DFT results

compound; symmetry; method; ΔE_f [eV atom⁻¹]; experiment
Li4ScF7; #216; r2SCAN meta-GGA; -3.52; -
Sc6Sb5Te; C2/m; r2SCAN meta-GGA; -1.18; -
InIrO4; P21/c; r2SCAN meta-GGA; -1.22; -
La3NiSn2; Pnma; r2SCAN meta-GGA; -0.76; -
Sm4Cd3; #139; r2SCAN meta-GGA; -0.32; -
MgTi3O6; #148; r²SCAN+U; -3.12; -
Na3ScF6; P21/c; r²SCAN+rVV10; -3.57; -
ordered W0.75Mo0.25S2; #187; r²SCAN+rVV10; -0.94; -
Sc3AsN; #63; r2SCAN meta-GGA; -1.50; -
ErHf2Sn; #63; r2SCAN meta-GGA; -0.50; -
Al2SiSe; #122; r2SCAN meta-GGA; -0.37; -
CrFeP; #62; r2SCAN meta-GGA; -0.51; -
Ni3In7; #229; r2SCAN meta-GGA; -0.18; formation enthalpy -176.9 kJ/mol (298.15 K, experimental value quoted from Schmid)
Bi3InSe6; #160; rev-vdW-DF2; -0.41; -
Hf3CuSi3; #12; r2SCAN meta-GGA; -0.76; -
YCu4Al2; #65; r2SCAN meta-GGA; -0.25; -